Simulation summary

Bi$_2$SSb$_2$SeTe$_4$ in P2/m was studied in SCAN0, where its calculated band-gap energy equals 1.03 eV.

FeB-type SiTi in Pnma (biaxially strained by +1% in the (001) plane) was studied in r2SCAN+D3(BJ), where its mean density of states in a window of roughly ±0.2 eV centred on E$_F$ equals 0.268 states/eV per atom, its E(ε) − E(0) equals 3.007 meV per atom and its direction-averaged in-plane stress σ$_{ip}$ (positive for tension) equals 3.328 GPa.

Within rev-vdW-DF2, intermetallic La$_3$FeNiAu$_2$ in Cm (remark: not the ground state) is found to have a net spin moment of 0.22 μ_B/atom.

Within PET-MAD-S 1.6 (machine-learned potential), AlCd$_4$InSi$_2$Sr$_2$ in C2 (at the lattice parameters of Sr$_2$Zn$_4$AlInSi$_2$) (remark: without LO-TO splitting) is found to have a highest Γ-point phonon frequency of 422 cm^-1.

Co4AsP3SeS3 in R3 was studied in PET-OMat-S (machine-learned potential), where its B$_0$ equals 138 GPa.

Hf$_4$GaSnN$_2$ (hafnium gallium tin nitride) in P$\bar{6}$m2 was studied in MACE-MPA-0 (machine-learned potential), where its Voigt–Reuss–Hill shear modulus equals 69.38 GPa, its isotropic Young's modulus in the Voigt–Reuss–Hill (VRH) scheme equals 179.0 GPa, its elastic modulus C$_{11}$ equals 222.0 GPa, its elastic modulus C$_{12}$ equals 88.15 GPa, its elastic modulus C$_{13}$ equals 110.7 GPa and its elastic modulus C$_{33}$ equals 217.4 GPa.

PtAlF$_6$ (platinum aluminum fluoride) in C2/m was studied in r2SCAN+rVV10 (remark: without LO-TO splitting), where its highest Γ-point phonon frequency equals 668 cm^-1.

Within PET-MAD-S 1.6+D3(BJ) (machine-learned potential), AsClTe in P6$_3$mc is found to have an E$_f$ of -0.40 eV per atom.

Within PBEsol+D3(BJ), AgAl in Pmma is found to have a mean density of states in a window of roughly ±0.2 eV centred on E$_F$ of 0.194 states/eV per atom and an average Fermi velocity of 9.104 10⁵ m/s.

Experimentally, SiO2 (Cc) has a volume of 14.74 Å³/atom (diffraction). SiO2 in Cc was studied in PET-OMAD-S (machine-learned potential), where its volume equals 15.4 A^3/atom.

Within DFT-PBEsol, hexagonal InNi$_3$ (-2.4% strain along [1$\bar{1}$00], no Poisson relaxation) is found to have a wavenumber of the lowest-lying optical phonon at the Brillouin zone centre (negative if imaginary) of 90.10 cm^-1.

Within LDA (VWN), SrPdAuSi$_2$ (strontium palladium gold silicide) in I$\bar{4}$m2 (+2.4% strain along [110], no Poisson relaxation) is found to have a mean density of states in a window of roughly ±0.2 eV centred on E$_F$ of 0.456 states/eV per atom.

Within DFT (r2SCAN), MgRh$_2$NiC (magnesium rhodium nickel carbide) in P4/mmm is found to have a length of lattice vector a of 4.045 angstrom, a c-axis lattice parameter of 3.763 angstrom, a density of 8.114 g/cm3 and an average distance from each atom to its closest neighbor of 2.114 angstrom.

Within DFT (r2SCAN), intermetallic Y$_3$NiLi$_2$Al$_3$ in P$\bar{6}$2m is found to have a volume of 20.2 A^3/atom.

Within hybrid DFT (HSE06), CdInPS in R3m (+1.2% [0001] uniaxial strain) is found to have a calculated smallest direct gap of 1.494 eV.

Within DFT (r2SCAN), Y2BiO2 in I4/mmm (+2.4% biaxial strain in the (100) plane, other dimensions held) is found to have a mean density of states in a window of roughly ±0.2 eV centred on E$_F$ of 0.122 states/eV per atom and a direction-averaged in-plane stress σ$_{ip}$ (positive for tension) of 3.414 GPa.

Within DFT (LDA), Ge$_6$SiSn in P3m1 is found to have a volume of 22.8 A^3/atom.

Within DFT-PBEsol, CdPb$_6$STe$_6$ in R3m (biaxially strained by -1.5% in the (0001) plane) is found to have an E(ε) − E(0) of 2.896 meV per atom and a direction-averaged in-plane stress σ$_{ip}$ (positive for tension) of -1.003 GPa.

Hf$_2$NbS$_3$Te$_3$ in P3m1 was studied in rVV10 (remark: without LO-TO splitting), where its highest Γ-point phonon frequency equals 303 cm^-1.

BrNa$_2$O$_6$Sc in R$\bar{3}$ was studied in hybrid DFT (HSE06) (remark: doubtful: two programs disagree under PBEsol), where its calculated band-gap energy equals 2.98 eV.

BePb$_3$S$_4$ (beryllium lead sulfide) in I$\bar{4}$2m was studied in DFT-PBEsol, where its electron effective mass m* equals 0.89 m0.

Within DFT-PBEsol, Ba3NiO4 in I4/mmm (remark: without LO-TO splitting) is found to have a highest Γ-point phonon frequency of 589 cm^-1.

Within MACE-MPA-0 (machine-learned potential), Ru4Ni2AlIn5 in I4/mmm is found to have a wavenumber of the lowest-lying optical phonon at the Brillouin zone centre (negative if imaginary) of 57.75 cm^-1.

In the lab, Li (Im-3m) shows a volume of 21.63 Å³/atom (293 K, diffraction). Within DFT-PBEsol, Li in Im$\bar{3}$m is found to have a volume of 20.3 A^3/atom.